1. Ga3AsSb2 [Imm2, orthorhombic]: DFT (PBEsol) average volume per atom 26 Å^3/atom
2. TaMn2S6 [C2/m]: rVV10 average volume per atom 19 Å^3/atom
3. Mg3ZnTe4 [P-43m, cubic]: PET-OMAD-S (machine-learned potential) average volume per atom 32 Å^3/atom
4. Ba2Y2LiAg3 [I4mm]: hybrid DFT (HSE06) average volume per atom 30 Å^3/atom
5. PbCd2SeS2 [Cm, monoclinic]: rev-vdW-DF2 average volume per atom 30 Å^3/atom
6. Mg3ZnGe2O8 [Cm]: rigid-ion Morse (force field) average volume per atom 10 Å^3/atom
7. TiRu2Ge [Fm-3m, cubic]: optB88-vdW average volume per atom 14 Å^3/atom
8. cubic BaF2, starting from the CaF2 prototype: DFT (r2SCAN) average volume per atom 20 Å^3/atom [measured: volume = 19.86 Å³/atom (diffraction)]
9. Si3GeSn2 [I-4m2, tetragonal], +3% equibiaxial strain in (001): DFT (PBEsol) average volume per atom 26 Å^3/atom
10. MgLa2TiO6 [C2/m, monoclinic], uniaxial strain ∥ [001]: -1.2%: CHGNet 0.3.0+D3(BJ) (machine-learned potential) average volume per atom 12 Å^3/atom [measured: unstrained MgLa2TiO6 (P21/c): volume = 12.10 Å³/atom (diffraction)]
11. LuAgSSe [R-3m, rhombohedral]: DFT (r2SCAN) average volume per atom 22 Å^3/atom
12. GaAlSe3 [R32, rhombohedral]: DFT-LDA average volume per atom 20 Å^3/atom
13. ZnSc2SeTe3 [P1]: DFT (r2SCAN) average volume per atom 34 Å^3/atom
14. YScAlN3 [P3m1, trigonal]: PET-OMat-S (machine-learned potential) average volume per atom 12 Å^3/atom
15. LaAgSb2 [P4/nmm, tetragonal]: DFT (r2SCAN) average volume per atom 27 Å^3/atom
16. HfSi [P63/mmc, hexagonal]: PET-OMAD-S (machine-learned potential) average volume per atom 23 Å^3/atom [measured: HfSi (Pnma): volume = 16.97 Å³/atom (diffraction)]